We ran LDA on a two-dimensional structure of monoclinic Sn₂ZrS₆ (C2/m, No. 12) (1 layer) and found that its VBM depth below vacuum is 6.75 eV.

When hexagonal SrBaH₃NO₆ (P6̄, No. 174) is calculated with PBE, the me* is 3.13 m0.

We ran LDA on a sheet of MoW2Te6 and found that its calculated electronic band gap is 1.22 eV.

When a neutral O-site vacancy (V_{O}) (site 5 of 5) in monoclinic Cd₂SiMoO₇ (Cm, No. 8) (33-atom cell) is calculated with PBEsol, the calculated largest spacing between adjacent energy levels near the Fermi level is 1.093 eV and the calculated electronic gap between occupied and empty levels is 1.093 eV.

We ran PBEsol on the (100) surface of FeNi6 (C2/m) (4.1 Å film) and found that its calculated electronic band gap is 0.00 eV.

When the (010) facet of orthorhombic Al₂InSb₃ (Imm2, No. 44) (13.5 Å film) is calculated with PBE+D3(BJ), the EA is 4.01 eV.

We ran PBE on a neutral Ni vacancy in NiSi2 (Fm-3m) (24-atom cell, Si-rich) and found that its formation energy is 1.29 eV.

We ran PBE on the (110) facet of tetragonal NiCoSi₂ (P4/mmm, No. 123) (9.8 Å film) and found that its WF is 4.74 eV.

We ran LDA on the (100) facet of double perovskite strontium magnesium tungstate (I4/m, No. 87) (5.5 Å film) and found that its E_surf is 1.36 J/m².

When the (100) facet of orthorhombic ordered Cd₀.₅Hg₀.₅Te (Pmn2₁, No. 31) (4.6 Å film) is calculated with PBEsol, the VBM depth below vacuum is 5.37 eV.

When a neutral N vacancy (next to 4 B) in AlB3N4 (Amm2) (48-atom cell) is calculated with RPBE, the calculated largest spacing between adjacent energy levels near the Fermi level is 1.874 eV and the calculated electronic gap between occupied and empty levels is 0.190 eV.

We ran PW91 on monoclinic VTi₃O₈ (C2/m, No. 12) and found that its largest local magnetic moment (spin contribution) is 0.814 Bohr magnetons.

Experimentally, C (P63/mmc) has a work function of 4.8 eV (film, 7 layers, Kelvin probe force microscopy in ultra-high vacuum). When a two-dimensional structure of rhombohedral carbon (R3̄m, No. 166) (3 layers) is calculated with rev-vdW-DF2, the WF is 4.46 eV.

When a sheet of MoSeTe (P63mc) (3 layers) is calculated with LDA+SOC (remark: doubtful), the EA is 3.73 eV.

We ran PBE+D3 on the (11-20) surface of wurtzite AlP (P63mc) (9.7 Å film) and found that its EA is 3.79 eV.

When a two-dimensional structure of orthorhombic antimony tritelluride (Pnma, No. 62) (2 layers) is calculated with PBE+D3(BJ), the VBM depth below vacuum is 4.59 eV.

We ran r2SCAN+SOC on the (010) facet of orthorhombic WThB₄ (Cmmm, No. 65) (14.4 Å film) and found that its WF is 3.10 eV.

When the (112̄0) facet of trigonal MnCrTe₂ (P3̄m1, No. 164) (8.4 Å film) is calculated with LDA, the DOS within ~0.2 eV of EF is 0.581 states/eV per atom, the spin polarization P close to the Fermi level is -6.53 % and the largest local magnetic moment (spin contribution) is 4.389 Bohr magnetons.

We ran LDA on a two-dimensional structure of tetragonal SnCuO₂ (P4mm, No. 99) (1 layer) (remark: doubtful) and found that its DOS within ~0.2 eV of EF is 0.227 states/eV per atom.

We ran PBEsol+D3(BJ)-ATM on cubic RhRu₃ (Pm3̄m, No. 221) and found that its volume per atom is 13.2 Å³ per atom.

When the (11-20) surface of HfZrCN (P3m1) (9.6 Å film) is calculated with PBE, the DOS within ~0.2 eV of EF is 0.440 states/eV per atom.

We ran PBEsol on monoclinic Zn₂HgCd₂Se₅ (Cm, No. 8) and found that its me* is 0.05 m0.

When the (001) surface of Mg2ZnO3 (Immm) (9.1 Å film) is calculated with PBEsol (remark: doubtful: it includes the strain energy of another functional's geometry), the E_surf is 2.15 J/m².

When orthorhombic Nb₂CN (Pmmn, No. 59) is calculated with PBE, the DOS within ~0.2 eV of EF is 0.411 states/eV per atom.